First-principles data

r²SCAN predicts that GdAl4 [Imma] has a vF (rms) of 5.79 10⁵ m/s, an ωp,a of 4.45 eV, a b-axis plasma energy ħω_p of 2.43 eV and a plasma energy along the c direction of 2.74 eV. r²SCAN predicts that Ti5Te [C2/m] (no spin) has a calculated Eg of 0.0 eV. r²SCAN predicts that Zr6C5 [C2/m] has a theoretical density of 6.39 g/cm3, an energy relative to the most stable decomposition products of -15 meV atom⁻¹, an E_coh of 7.53 eV atom⁻¹ and a density of states at the Fermi energy of 0.23 per eV per atom. HSE predicts that Ge4Se3S [Pm] has a calculated smallest valence-to-conduction band separation at the same k-point of 1.51 eV, a bandgap calculated with spin–orbit coupling (SOC) of 1.49 eV, a theoretical density of 4.94 g/cm3 and an energy relative to the most stable decomposition products of 57 meV atom⁻¹. Experiment gives GeS0.25Se0.75 (alloy, Pnma) a band gap of 1.27 eV (nanostructure, diffuse reflectance).